Calculated properties

We ran revTPSS on face-centered cubic Rh and found that its compressional wave velocity vp is 6.51 km s⁻¹, its transverse acoustic velocity is 3.74 km s⁻¹ and its T_Debye is 516 K. Measurements on Rh (Fm-3m) find a longitudinal speed of sound of 6 km/s, a transverse speed of sound of 3.64 km/s (polycrystal) and a Debye temperature of 480 K (0 K).

We ran PBE on monoclinic K₃GdF₆ (P2₁/c) (remark: without LO-TO splitting) and found that its highest-frequency Γ mode without LO–TO splitting is 437 cm⁻¹.